When rhombohedral KIO3 in R3m is calculated with r2SCAN, the cell volume per atom is 18 Å3/atom. In the lab, KIO3 (P1) shows a volume of 17.78 Å³/atom (diffraction).
We ran r2SCAN+rVV10 on rhombohedral Ba11Te9Cl4 in R-3m, #166 and found that its cell volume per atom is 41 Å3/atom.
We ran r2SCAN+rVV10 on orthorhombic K2PtF6 (potassium hexafluoroplatinate) in Pnma, #62 and found that its cell volume per atom is 16 Å3/atom. When K2PtF6 (P-3m1) is measured, the volume is 14.81 Å³/atom (diffraction).
We ran HSE06+D3 on KAs4O6Cl in P6/mmm and found that its cell volume per atom is 17 Å3/atom. In experiments on it, the volume is 17.68 Å³/atom (diffraction).
When trigonal Pb2BrF3 in P-3m1, #164 is calculated with r2SCAN+rVV10, the cell volume per atom is 19 Å3/atom.
When tetragonal Eu2Cu3P4 in P-4m2, #115 is calculated with r2SCAN, the cell volume per atom is 17 Å3/atom.
We ran r2SCAN+rVV10 on ZrNiH in Cmcm and found that its cell volume per atom is 11 Å3/atom. Experimentally, it has a volume of 11.76 Å³/atom (diffraction).
We ran r2SCAN+rVV10 on rhombohedral NaSmTe2 in R-3m, #166 and found that its cell volume per atom is 32 Å3/atom.
We ran PBEsol on tetragonal ThInPo in I4/mmm, #139 and found that its cell volume per atom is 30 Å3/atom.
We ran r2SCAN on ZrGa2 in Cmcm and found that its cell volume per atom is 18 Å3/atom. As measured, ZrGa2 (Cmmm) has a volume of 17.69 Å³/atom (diffraction).
We ran r2SCAN on monoclinic CaCoAlO4 in P21/m, #11 and found that its cell volume per atom is 11 Å3/atom.
We ran r2SCAN+rVV10 on orthorhombic K2BaTe2 in Pnma, #62 and found that its cell volume per atom is 43 Å3/atom.
We ran r2SCAN+rVV10 on monoclinic BaAsS3 in P21/c, #14 and found that its cell volume per atom is 26 Å3/atom.
When SrLaGaO4 in I4mm is calculated with HSE06, the cell volume per atom is 13 Å3/atom.
We ran r2SCAN+U on monoclinic CoMnSbO6 in C2, #5 and found that its cell volume per atom is 10 Å3/atom.
When tetragonal RbPd5Pb3 in P4/mmm, #123 is calculated with r2SCAN, the cell volume per atom is 23 Å3/atom.